{"formula": "alpha-V2O5", "sg": "Pmmn", "case": "+4.5% shear strain between [001] and [010]", "xc": "DD-RSH-CAM", "theoretical lowest direct band-gap energy E_dir [eV]": 4.593, "experimental value": "unstrained V2O5 (Pmmn): smallest direct gap 2.3 eV (powder, diffuse reflectance)"}